formula & symmetry & system & theory & result & experiment \\
\hline
Pd4Ni & R-3m & spins alternating (0001) planes & PBEsol & V/N 13.8 Å³/atom & - \\
ordered CuS₀.₅Te₀.₅ & R3m & at 1.5 gigapascals & r²SCAN & unit cell dimension a 3.738 angstrom; c 60.14 angstrom; calculated density 5.888 g/cm3; average nearest-neighbor distance 2.309 angstrom; shortest S nearest-neighbour distance 2.183 angstrom; longest S–neighbour distance in the first coordination sphere 2.260 angstrom & - \\
barium titanium selenide & I4/mcm & constrained to the BaZrSe₃ lattice & HSE06 & computed VBM–CBM gap 0.63 eV & unstrained BaTiSe3 (P31c): band gap 0.2 eV (lowest absorption edge in polarised infrared transmission) \\
Cd₃Zn₂Se₃Te₂ & Cm & uniaxial strain ∥ [100]: -0.75% & Stillinger-Weber (force field) & V/N 27.8 Å³/atom & - \\